Simulation summary

Formula  Symmetry  Case  measured  Functional  Calculated band gap [eV]
WMoTe4  -  freestanding sheet, -1.2% in-plane biaxial strain  -  PBE+rVV10L  1.2
ScF3  Fm-3m  -  -  LDA  3.6
GeBi3SbTe7  P3m1  (0001) in-plane biaxial strain of -1.5%  -  HSE06@PBE  0.6
CuAu-ordered Ga2PAs  -  (001) in-plane biaxial strain of -0.8%  unstrained Ga2PAs (alloy, F-43m): band gap = 2.0 eV (300 K)  HSE06@PBE  1.6
In2GaAlO6  P-6m2  -1.5% [11-20] uniaxial strain  -  r2SCAN+rVV10  2.7
HfZrSi2O8  I-4m2  -  -  WC  4.6
Li2TaNbO6  Amm2  -  -  PBE  3.4
AlBSb2  -  freestanding sheet  -  PW91  0.7
MgCdTe2  R3m  -  -  HSE06@PBE  1.9
Ga2Al2AsSb3  R3m  -  -  PBEsol  0.0
CaZrC4  P2/m  P-1 chemical order, 67% hetero-pairs  -  LDA  0.0
K2O  Fm-3m  -  -  PBEsol0  4.2
WSSe  R3m  pressure: 3 GPa  WSSe (R3m): optical gap = 1.77 eV (film, 1 layer, 295 K, micro-photoluminescence peak)  HSE06@PBE  1.1
GeBi3SbS7  P3m1  -  -  HSE06  1.0
CdHgZn3Te5  Cm  -  -  HSE06@PBE  1.4
PdCoSe2  R-3m  -  -  PBEsol  0.0
SiSe2  -  freestanding sheet  -  WC  0.4
AuAl  Fd-3m  using the LiAl cell parameters  unstrained AuAl (monoclinic B31, P21/m): band gap = 0 eV (metallic, no gap)  PBEsol  0.0
SiGeO4  Cmmm  (001) in-plane biaxial strain of -1.5%  -  HSE06@PBE  5.3
MgCdSSe  R3m  -  -  PBEsol  1.6
Sn3GeSe4  Pm  -  -  GW (G₀W₀@PBE)  0.8
ScPb2TaO6  Amm2  -  -  rev-vdW-DF2  2.9
Sr2CaO3  P-3m1  +2.4% biaxial strain in the (0001) plane, other dimensions held  -  r2SCAN  3.9
Mg2ZnO3  P3m1  (0001) in-plane biaxial strain of -0.8%  -  r2SCAN  2.5